Computed values

Formula, Space group, System, Method, Remark, Result, observed
GaSnSbO6, P312, -, DD-r2SCANH with spin-orbit coupling, -, "smallest vertical gap relative to the band gap Eg, both from DD-r2SCANH 0.00 eV", -
BiSbI2, C2/m, -, r2SCAN+D4, -, ρ 6.01 g/cm³; decomposition energy (negative if stable) 31 meV per atom, -
ordered KTa₀.₅Nb₀.₅O₃, Pm, -, r2SCAN meta-GGA, without LO-TO splitting, highest phonon wavenumber at q = 0 (without LO–TO splitting) 882 cm⁻¹, -
LiPdPtZn, F-43m, -, r2SCAN meta-GGA, -, ρ 11.60 g/cm³; atomization energy per atom 3.83 eV per atom; total density of states (TDOS) at EF 0.172 per eV per atom, -
BiMg2O2(PO4), Pnma, -, r2SCAN meta-GGA, without LO-TO splitting, highest phonon wavenumber at q = 0 (without LO–TO splitting) 1148 cm⁻¹, -
Zr3Cu4Zn, P4/mmm, no spin, r2SCAN meta-GGA, -, ΔHf -0.10 eV per atom, -
CrO(OH), Pmn21, -, "harmonic phonons (r2SCAN+U, with PBEsol+U's Born charges)", -, "lowest ω_opt(Γ) (r2SCAN+U, < 0 if imaginary) 223 cm⁻¹; highest Γ-point phonon frequency without LO-TO splitting (r2SCAN+U) 2428 cm⁻¹; minimum phonon frequency over cell-doubling q-points calculated with r2SCAN+U (negative values indicate imaginary modes) 150 cm⁻¹; lowest phonon frequency ω_min in r2SCAN+U (negative if imaginary, otherwise set to 0) 0 cm⁻¹; maximum phonon frequency (r2SCAN+U) 2672 cm⁻¹; r²SCAN+U mean phonon frequency ⟨ω⟩ 726 cm⁻¹", -
Ni, -, NM calculation, r2SCAN meta-GGA, -, mean atomic volume 10.4 Å^3/atom, "Ni (Fm-3m): volume = 10.94 Å³/atom (293 K, diffraction)"